First-principles data

At the PET-MAD-S 1.6 (machine-learned potential) level, GaVO4 in C2/m (remark: without LO-TO splitting) shows a top optical phonon of 933 cm⁻¹.

According to LAK, MgMoPd6 in P4/mmm has a volume of 16 Å³ per atom.

According to r²SCAN, CsNa2RhCl6 in R-3 (at 2 GPa) has a lattice constant a of 6.466 Å, a lattice constant c of 22.77 Å, a density of 2.989 g/cm³, a mean distance to the nearest neighbour of 2.513 Å, a shortest distance from Rh to its first shell of neighbours of 2.352 Å and a longest distance from Rh to its first shell of neighbours of 2.352 Å.

According to SevenNet-0 (machine-learned potential), TlPO4 in I-4 (remark: doubtful: it relaxed to a cell whose proportions differ from the given one's by over 8%) has a volume of 19 Å³ per atom. Experimentally, TlPO4 (Cmcm) has a volume of 12.73 Å³/atom (diffraction).

According to MACE-MPA-0 (machine-learned potential), NaLa2TlTe4 in P2/m has a volume of 38 Å³ per atom.

According to GGA-PBEsol, CdSc2ZrO in P4/mmm has an elastic constant C33 of 248.2 GPa, an elastic constant C44 of 67.72 GPa, a Drude plasma energy (mean over directions) of 3.582 eV, a Drude plasma energy (in the basal plane) of 3.341 eV, a Drude plasma energy (along c) of 4.022 eV and a resistivity times mean free path, ρλ (mean over directions) of 15.77 10⁻¹⁶ Ω m².

According to r²SCAN, hexagonal TiB2 (remark: doubtful: two programs disagree under PBEsol) has a resistivity from phonons at 300 K (in the basal plane) of 6.269 μΩ cm and a resistivity from phonons at 300 K (along c) of 7.919 μΩ cm. Experiment gives TiB2 (P6/mmm) a resistivity of 6.6 μΩ cm (single crystal, 298 K, four-point ac impedance) and a resistivity of 6.5 μΩ cm (single crystal, along c, 293 K).

According to HSE, SrGe2Br5Cl in Cm (remark: doubtful: it includes the strain energy of another functional's geometry) has an energy of formation of -1.2 eV per atom.

At the GGA-PBEsol level, PdAuZn in Cm (-1.5% (001) biaxial strain) shows a lowest optical phonon at the zone centre (negative if imaginary) of 78.57 cm⁻¹.

At the HSE level, SrGaPO in P3m1 shows a calculated band gap of 2.6 eV.

According to r²SCANh+SOC, ordered CuScS0.5Te1.5 in C2 (+0.5% (100) biaxial strain) has a volume of 24 Å³ per atom.

According to r²SCAN, MgBi2F8 in C2/m (remark: without LO-TO splitting) has a top optical phonon of 530 cm⁻¹.